Within SevenNet-l3i5 (machine-learned potential), tetragonal LaY3Sc4Sb4 in I4mm, tetragonal is found to have a S-wave velocity of the polycrystalline material of 2.166 km/s and a Debye temperature derived from elastic moduli of 242.0 K.
Within HSE06, tetragonal TiIrRhGa in I-4m2, tetragonal is found to have a DOS near E_F (about ±0.2 eV) of 0.206 states/eV per atom and an average band velocity magnitude at E_F of 8.352 10⁵ m/s.
Within PBEsol, rhombohedral Er2In2S in R-3m, rhombohedral is found to have a volume of 25.6 Å^3/atom.
Within HISS+SOC, trigonal Si2GeSn in P3m1, trigonal ((10-10) in-plane biaxial strain of -3%, no out-of-plane cell relaxation) is found to have a calculated energy gap of 0.00 eV.
tetragonal ZnAl2Se4 in I-42m, tetragonal was studied in r2SCAN, where its volume equals 24.0 Å^3/atom. In the lab, ZnAl2Se4 (I-4) shows a volume of 23.58 Å³/atom (diffraction).
Within r2SCAN, tetragonal Ca3PIBr2 in P4/mmm, tetragonal is found to have a lowest zone-centre optic mode frequency (negative when imaginary) of 13.72 cm⁻¹, a direction-averaged optical dielectric constant of 4.701 and an orientationally averaged refractive index in the long-wavelength limit of 2.168.
Within HISS, rhombohedral BaGa2PbO6 in R-3, rhombohedral is found to have a bulk modulus B_0 of 111 GPa.
Within DD-RSH-CAM, monoclinic Ca2SnF8 in C2/m, monoclinic (under +1.5% shear between [010] and [001]) is found to have a calculated lowest direct bandgap of 11.41 eV.
Within r2SCAN, tetragonal In2GeO in I-42d, tetragonal (remark: without LO-TO splitting) is found to have an ω_max(Γ) of 329 cm⁻¹.
Within r2SCAN, trigonal BaMgCu2Si2 in P-3m1, trigonal is found to have a density of 4.888 g/cm³, a mean distance to the closest neighbouring atom of 2.638 Å, a cell length a of 4.188 Å, a cell length c of 7.715 Å and a mean distance d_avg of the 12 nearest atoms from the Mg site of 2.761 Å.
Within PBEsol, ZrNiSi2 in P4mm is found to have a bulk modulus B_0 of 124 GPa.
monoclinic CdBi2Te2Se2 in C2, monoclinic was studied in LDA, where its lowest zone-centre optic mode frequency (negative when imaginary) equals 39.74 cm⁻¹.
Within SevenNet-0 (machine-learned potential), Sr3Sc4O9 in R-3m is found to have an elastic constant C44 of 40.77 GPa, a frequency of the highest optical mode at Γ in the computed cell of 736.8 cm⁻¹, a Voigt-Reuss-Hill Poisson ratio ν_VRH of 0.289, an isotropic aggregate V_P of 6.826 km/s, a S-wave velocity of the polycrystalline material of 3.716 km/s and a Debye temperature derived from elastic moduli of 510.2 K.
Within HSE06, orthorhombic CoCuTi2 in Imm2, orthorhombic (constrained to the CoCuAl2 lattice) (remark: without LO-TO splitting) is found to have an ω_max(Γ) of 365 cm⁻¹.
Within optPBE-vdW, monoclinic In4Se3S3 in Cm, monoclinic is found to have a volume of 26.0 Å^3/atom.
hexagonal HfTiAsP in P6_3mc, hexagonal was studied in PET-OMat-S (machine-learned potential), where its Voigt–Reuss–Hill shear modulus equals 83.40 GPa, its Hill-averaged Young's modulus equals 206.1 GPa, its elastic constant C11 equals 206.1 GPa, its elastic constant C12 equals 72.76 GPa, its elastic constant C13 equals 96.79 GPa and its elastic constant C33 equals 229.6 GPa.
Within MACE-MPA-0 (machine-learned potential), orthorhombic Ru3NiAl4 in Pmmm, orthorhombic is found to have an E_form of -0.70 eV/atom.
Within HISS, ZnRhF6 in R-3 (+0.8% biaxial strain in the (0001) plane) is found to have a calculated energy gap of 3.48 eV.
Within HSE06, Cu2SnGeTe4 in Fmm2 (on the lattice of Na2SnGeTe4) (remark: doubtful) is found to have a calculated lowest direct bandgap of 0.492 eV.
YNiP2 in I-4m2 was studied in PET-OMat-S (machine-learned potential), where its E_form equals -1.06 eV/atom.
tetragonal ZrTiSi in I4/mmm, tetragonal was studied in HSE06 (remark: without LO-TO splitting), where its ω_max(Γ) equals 344 cm⁻¹.
Within PBEsol, rhombohedral Pb6SnSe7 in R-3m, rhombohedral is found to have a volume of 28.1 Å^3/atom.
CrCo8 in I4/mmm was studied in PBEsol+DMFT, where its largest long-lived d-shell local moment in the paramagnetic state equals 0.452 Bohr magnetons, its largest instantaneous d-electron local moment equals 2.092 Bohr magnetons and its mass enhancement m*/m equals 1.790.
hexagonal HfAlSi in P-62m, hexagonal was studied in HSE06 (remark: doubtful: it includes the strain energy of another functional's geometry), where its E_form equals -0.48 eV/atom.